{"formula": "Fe₅B₃O₉F", "sg": "Cm, no. 8", "xc": "PBE+U", "V/N [Å³/atom]": 10.7}
{"formula": "Si₄C₃Ge", "sg": "Pm, no. 6", "case": "(001)-plane biaxial strain: +2%", "xc": "PET-MAD-S 1.6 (machine-learned potential)", "strain energy [meV per atom]": 11.54, "mean in-plane normal stress in the tension-positive convention [GPa]": 7.117}
{"formula": "B2 AlNi", "sg": "Pm-3m", "case": "on the lattice of AlCu", "xc": "DFT-PBEsol", "bulk modulus [GPa]": 114, "observed": "unstrained AlNi (Pm-3m): bulk modulus = 158 GPa"}
{"formula": "GaAl₂PAs₂", "sg": "I4̄m2, no. 119", "xc": "DFT-PBE", "electron effective mass [m₀]": 0.12}
{"formula": "SnCdTeSe", "sg": "Cm", "xc": "DFT-PBE", "⟨d⟩ from the Cd site to its 3 NNs [Å]": 2.845}
{"formula": "ordered Zr₀.₅Ti₀.₅N", "sg": "P2/m, no. 10", "case": "under uniaxial strain of -1.2% in the [001] direction", "xc": "MACE-MPA-0 (machine-learned potential)", "strain energy [meV per atom]": 1.451, "uniaxial normal stress (compression negative) [GPa]": -3.521}
{"formula": "In2ScAlN4", "sg": "R3m", "xc": "DFT-PBEsol", "ΔEf [eV per atom]": -0.71}
{"formula": "CdHg4S5", "sg": "R3m", "xc": "Stillinger-Weber (force field)", "lowest zone-center optical phonon frequency (negative if imaginary) [cm⁻¹]": 33.75}
{"formula": "Cu₂Al₂SbPCl₂", "sg": "C2, no. 5", "xc": "DFT-PBE", "distance from copper to the closest atom in its first coordination shell [Å]": 2.190, "distance from copper to the furthest atom in its first coordination sphere [Å]": 2.190}
{"formula": "ZnSiN₂", "sg": "P3m1, no. 156", "case": "(112̄0)-plane biaxial strain: +1%", "xc": "DFT-PBE", "strain along the (112̄0) plane normal [%]": -0.590}
{"formula": "PtCoAl₄", "sg": "P4/mmm, no. 123", "xc": "MACE-MPA-0 (machine-learned potential)", "ΔEf [eV per atom]": -0.55}
{"formula": "ordered HfS₁.₅Se₀.₅", "sg": "P3m1, no. 156", "xc": "mBJ", "hole eff. mass (directional harmonic avg.) [m₀]": 0.406}